DFT results

Experimentally, HoOCl (P4/nmm) has a formation enthalpy of -996.3 kJ/mol, or -3.442 eV/atom (powder, average of published experimental values). According to r2SCAN+rVV10, holmium oxide chloride in P4/nmm has a ΔEf of -3.56 eV/atom.